DFT results

Q: What does PBEsol give for monoclinic CoCu3 (C2/m)?
A: The atomic volume is 11.1 Å3/atom.

Q: What does PET-OMAD-S (machine-learned potential) give for orthorhombic InPO4 (Pnma) (+2.4% uniaxial strain along [010])?
A: The atomic volume is 12.6 Å3/atom.
Experiment gives unstrained InPO4 (Cmcm) a volume of 11.75 Å³/atom (diffraction).

Task: estimate the PBEsol result for NaLiTa2O6 (R3).
Answer: a-axis lattice constant 5.345 angstrom, lattice constant c 13.74 angstrom, volumetric mass density 7.150 g cm⁻³, ⟨dNN⟩ 1.992 angstrom, d_min(O–first shell) 1.925 angstrom and longest O bond length in the first coordination shell 2.286 angstrom

Task: estimate the PET-OMat-S (machine-learned potential) result for LaAlTa2S8 (Cm).
Answer: atomic volume 24.2 Å3/atom

Q: What does PET-OMat-S+D3(BJ) (machine-learned potential) give for trigonal ordered ZnS0.5Te0.5 (P3m1)?
A: The GH is 22.47 GPa, the Hill-averaged Young's modulus is 59.86 GPa, the C11 is 93.43 GPa, the C12 is 48.90 GPa, the C13 is 33.64 GPa and the C33 is 115.4 GPa.

Task: estimate the PBE result for rhombohedral ordered MgS0.5Te0.5 (R3m) (remark: doubtful).
Answer: hole conductivity effective mass (directional harmonic mean) 0.439 m₀

Task: estimate the PBEsol result for cubic PbHfO3 (Pm-3m).
Answer: atomic volume 14.0 Å3/atom
In experiments on PbHfO3 (Pbam), the volume is 13.97 Å³/atom (diffraction).

Task: estimate the AM05 result for cubic K3CoF6 (Fm-3m).
Answer: net magnetization 0.40 Bohr magnetons per atom

Task: estimate the LDA (VWN) result for trigonal CoCuAl (P3m1).
Answer: D(E) averaged from about 0.2 eV below to about 0.2 eV above EF 0.901 states/eV per atom, mean Fermi velocity ⟨vF⟩ 2.584 10⁵ m/s, degree of spin polarisation around EF -38.58 % and largest single-site spin moment (m_max) 0.816 Bohr magnetons

Task: estimate the PBE result for Co3NiSi8 (C2/m) (+0.5% biaxial strain in the (001) plane).
Answer: D(E) averaged from about 0.4 eV below to about 0.4 eV above EF 0.267 states/eV per atom, ΔE vs. the undeformed cell 0.537 meV/atom and mean in-plane stress σ∥ (positive = tensile) 1.288 GPa

Q: What does HSEsol give for a sheet of GaS (+1.2% biaxial strain in its plane)?
A: The valence band maximum below the vacuum level is 6.79 eV.

Q: What does PBEsol give for rhombohedral MgNiO2 (R-3m) (-1.2% biaxial strain in the (0001) plane)?
A: The atomic volume is 8.9 Å3/atom.